1. Mn5Pt2Pd3 in P2/m: DFT (PBE) net magnetization 2.22 μ_B/atom
2. trigonal Ni₂Co₄FeMn in P3m1, trigonal, biaxially strained by +2% in the (0001) plane: WC net magnetization 1.10 μ_B/atom
3. rhombohedral CoO in R3m, rhombohedral: WC (remark: doubtful: the cell's symmetry or starting geometry may have kept it from a lower structure) net magnetization 0.00 μ_B/atom
4. orthorhombic SnNiCsF₇ in Cmcm, orthorhombic: PBE+U net magnetization 0.20 μ_B/atom
5. cubic FeMnSr₂O₆ in Fm3̄m, cubic, at 5 GPa: DFT (PBEsol) net magnetization 0.68 μ_B/atom
6. tetragonal VTiO₄ in I4̄m2, tetragonal, Pmn2₁ symmetry before optimization: DFT (PBEsol) net magnetization 0.16 μ_B/atom
7. Fe3Al in Fm-3m, at 10 GPa: WC net magnetization 1.33 μ_B/atom [lab value: Fe3Al (Fm-3m) at ambient pressure: saturation moment per atom 1.3 μB]
8. orthorhombic AlCu₂Co₂ in Imm2, orthorhombic, uniaxial strain ε = -1% along [100]: WC net magnetization 0.50 μ_B/atom
9. rhombohedral SnMn₃C in R3̄m, rhombohedral: HSEsol net magnetization 0.05 μ_B/atom [lab value: SnMn3C (cubic antiperovskite, Pm-3m): saturation moment per atom 0.234 μB (powder, 5 K, SQUID magnetization)]
10. rhombohedral GaTiCl₆ in R3, rhombohedral: PBE0 net magnetization 0.12 μ_B/atom
11. trigonal GdLuO₃ in P3m1, trigonal, same cell size and shape as LaGdO₃: LDA (VWN) net magnetization 1.40 μ_B/atom
12. tetragonal Ti₂Y₂O₃S₃ in P4̄m2, tetragonal, at 2.5 GPa: DFT (PBE) net magnetization 0.10 μ_B/atom
13. Sr2NiCoO6 in P4/mmm: DFT (PBE) net magnetization 0.40 μ_B/atom
14. Fe3GaC in Pm-3m, spins ferromagnetic: DFT (PBEsol) net magnetization 0.63 μ_B/atom
15. NbVO4 in I41md: DFT (PBEsol) net magnetization 0.33 μ_B/atom
16. tetragonal Fe₂SeTe in P4mm, tetragonal, biaxially strained by -1.2% in the (001) plane: rev-vdW-DF2 net magnetization 0.89 μ_B/atom
17. VTe₂, atomically thin sheet: WC (remark: doubtful) net magnetization 0.13 μ_B/atom
18. LiFePO4 in R-3: DFT (PBE) (remark: not the ground state) net magnetization 0.00 μ_B/atom [lab value: LiFePO4 (orthorhombic olivine, Pnma): saturation moment per atom 0.6286 μB (single crystal, in a saturating field, 5 K, pulsed-field magnetization)]
19. hexagonal Cu₅Co₃Ru₂ in P6̄m2, hexagonal: WC net magnetization 0.38 μ_B/atom
20. hexagonal NiCo₄Ge in P6̄m2, hexagonal: DFT-LDA net magnetization 0.82 μ_B/atom
21. WVO4 in P2/c: DFT (PBE) net magnetization 0.50 μ_B/atom
22. EuNi4Cd4 in P63/mmc: PBE+U net magnetization 0.78 μ_B/atom
23. orthorhombic Sn₂Ag₃Co₃ in Pmm2, orthorhombic: DFT (PBE) net magnetization 0.56 μ_B/atom
24. Hf4CrCN4 in R3m, on the lattice of Hf4TiCN4: DFT (PBE) net magnetization 0.23 μ_B/atom
25. orthorhombic MnK₂Si₂O₆ in C222₁, orthorhombic: PBE+U net magnetization 0.46 μ_B/atom
26. 1T-CrTe2 in P-3m1: DFT-LDA net magnetization 0.79 μ_B/atom [lab value: saturation moment per atom 0.7 μB (magnetisation)]
27. rhombohedral CoCu₃N in R3m, rhombohedral: revTPSS net magnetization 0.16 μ_B/atom
28. rhombohedral MnCdO₂ in R3̄m, rhombohedral, biaxially strained by -2.4% in the (0001) plane: AM05 net magnetization 1.24 μ_B/atom
29. orthorhombic Al₈EuBa in Cmmm, orthorhombic: DFT (PBE) net magnetization 0.69 μ_B/atom
30. tetragonal MoVO₅ in P4/n, tetragonal, biaxially strained by -2.4% in the (001) plane: HSE06 hybrid DFT net magnetization 0.14 μ_B/atom
31. tetragonal CoW₂C₂ in P4/mbm, tetragonal: DFT (PBE) net magnetization 0.00 μ_B/atom
32. orthorhombic HFeS₂ in Cmcm, orthorhombic: DFT (PBEsol) net magnetization 0.15 μ_B/atom